Calculated properties

| Crystal | Symmetry | Case | Functional | Mean atomic volume [Å^3/atom] | observed |
|---|---|---|---|---|---|
| TiAl₆Li₃Cs₅F₃₀ | Cm, monoclinic | - | r²SCAN | 16.1 | - |
| Ta4N | Fddd | no spin | r²SCAN | 15.5 | - |
| Bi₃AgRhTiCa | P4/nmm, tetragonal | - | r²SCAN | 25.2 | - |
| SrSi₉ | R3̄m, rhombohedral | - | r²SCAN | 21.2 | - |
| CdTeS₃ | P2₁/c, monoclinic | - | r²SCAN | 26.7 | - |
| Bi₃Co | P3̄, trigonal | - | r2SCAN+rVV10 | 29.2 | - |
| Al₂KSbO₆ | Cm, monoclinic | - | r2SCAN+rVV10 | 11.6 | - |
| Nb₂RhO₇ | P4/mbm, tetragonal | - | r2SCAN+rVV10 | 12.7 | - |
| Nb2MoO6 | P42nm | - | r²SCAN | 11.7 | - |
| PaBiO₄ | R3̄m, rhombohedral | - | HSE | 13.6 | - |
| BaMoAgP3 | P21/m | - | r²SCAN | 24.8 | - |
| Bi₃Ag | P3̄m1, trigonal | - | r2SCAN+rVV10 | 30.8 | - |
| Ni3MoO6 | P-3m1 | - | r2SCAN+U | 10.7 | - |
| SrMnO₆S | P1̄, triclinic | - | r2SCAN+U | 12.6 | - |
| Ti₂Se | Pnma, orthorhombic | - | r²SCAN | 16.2 | Ti2Se (Pnnm): volume = 16.46 Å³/atom (diffraction) |
| K₂SiC₂₃NPF₁₂ | P1, triclinic | - | r2SCAN+rVV10 | 11.7 | - |